Simulation summary

When Be2CuAlTe4 (I-42m, No. 121) is calculated with PET-OMat-S (machine-learned potential), the compression modulus is 54 GPa.
When Ba2SrGa2AsP3 (Cm, No. 8) is calculated with DFT-PBEsol, the volume is 26 Å3/atom.
When ordered KSe0.75S0.25 (P3m1, No. 156) is calculated with DFT-PBEsol, the directionally averaged hole effective mass (harmonic mean) is 0.835 m₀, the isotropic shear modulus μ (Hill approximation) is 9.36 GPa, the Hill Young's modulus E_H is 23.60 GPa, the elastic stiffness constant C11 is 35.74 GPa and the elastic stiffness constant C12 is 17.94 GPa.
When ordered Hg0.4Zn0.6Se0.8Te0.2 (R3m, No. 160) (+0.5% biaxial strain parallel to (0001)) is calculated with DFT-r2SCAN, the strain energy E_s is 0.397 meV atom⁻¹ and the average in-plane stress (σ_xx + σ_yy)/2 (tensile > 0) is 0.476 GPa.
We ran DFT-PBEsol on BaCaSnO4 (Cmcm, No. 63) (same cell size and shape as BaSrSnO4) and found that its calculated E_gap is 2.5 eV.
We ran PET-OMat-S (machine-learned potential) on Li3ScAs2 (P-3m1, No. 164) (same cell size and shape as Li3GdAs2) and found that its lowest ω_opt(Γ) (< 0 if imaginary) is 95.79 cm-1.
When IrPdO4 (Cmmm, No. 65) is calculated with BLYP, the calculated E_gap is 0.0 eV.
We ran DFT-PBEsol on In3As2N (I-4m2, No. 119) and found that its theoretical density is 6.045 g/cm³, its nearest-neighbor distance averaged over all atoms is 2.430 angstrom, its lattice constant a is 4.061 angstrom, its unit-cell parameter c is 16.93 angstrom and its average N-site bond length (4 nearest neighbors) is 2.274 angstrom.
When Zr4NiCo (I422) is calculated with DFT-HSE06 (remark: without LO-TO splitting), the highest-frequency Γ mode without LO–TO splitting is 203 cm-1.
When NaRbSe (P4/nmm, No. 129) is calculated with PBEsol+SOC, the CBM effective mass is 0.24 m₀.
We ran DFT-HSE06 on SrRhF6 (R-3, No. 148) (remark: doubtful: it relaxed to a cell whose proportions differ from the given one's by over 8%) and found that its calculated E_gap is 2.3 eV.
We ran DFT-r2SCAN on ordered Hf0.25Ti0.75O2 (Pm, No. 6) and found that its calculated E_gap is 3.4 eV.
When LaPt4Zn (Cmmm, No. 65) is calculated with MACE-MPA-0 (machine-learned potential), the formation enthalpy is -0.8 eV/atom.
We ran DFT-PBEsol on Sr3Sc2O5Te (P4/mmm, No. 123) and found that its elastic stiffness constant C33 is 110.2 GPa, its elastic stiffness constant C44 is 40.68 GPa, its 50th-percentile optical transition energy is 6.120 eV, its Poisson's ratio ν_H in the Hill approximation is 0.273, its isotropic aggregate V_P is 5.525 km s⁻¹ and its polycrystalline shear wave velocity is 3.088 km s⁻¹.
We ran TM on ordered Mg0.5Zn0.5O (C2/m, No. 12) and found that its calculated E_gap is 2.3 eV. When Mg0.5Zn0.5O (alloy) is measured, the band gap is 4.5 eV (film, metastable solid solution).
We ran LDA+U+SOC on mercury telluride (P4_2/mnm, No. 136) and found that its volume is 35 Å3/atom. In the lab, HgTe (F-43m) shows a volume of 33.85 Å³/atom (diffraction).
When SrBi2O4 (C2/m) (-1.5% biaxial strain in the (100) plane) is calculated with DFT (LDA), the calculated smallest direct gap is 2.757 eV.
We ran HSE06+D3(BJ) on SnWMoS6 (Cm, No. 8) and found that its calculated E_gap is 0.9 eV.
When ZrSi3CGe3 (Pmm2, No. 25) is calculated with DFT-PBEsol, the lowest ω_opt(Γ) (< 0 if imaginary) is -68.77 cm-1.
When PdGa (Pnma, No. 62) (same cell size and shape as PdSn) is calculated with DFT-PBEsol, the nearest-neighbor distance averaged over all atoms is 2.639 angstrom and the average Ga-site bond length (6 nearest neighbors) is 2.692 angstrom.
We ran PET-OMat-S (machine-learned potential) on NbWRuCu (Pmm2, No. 25) (remark: without LO-TO splitting) and found that its highest-frequency Γ mode without LO–TO splitting is 239 cm-1.
When TiNbGe (Pmm2, No. 25) is calculated with DFT-r2SCAN, the calculated E_gap is 0.0 eV.
We ran DFT-HSE06 on PbSi3 (C2/m, No. 12) (same cell size and shape as GeSi3) and found that its electronic density of states near the Fermi level (within about 0.2 eV) is 0.066 states/eV per atom.
When Hf2Ta3VC4 (C2) is calculated with DFT (LDA) (remark: doubtful: it includes the strain energy of another functional's geometry), the alloy formation enthalpy from the Immm parent compounds HfV2C2 and HfTa2C2 is 19.92 meV atom⁻¹.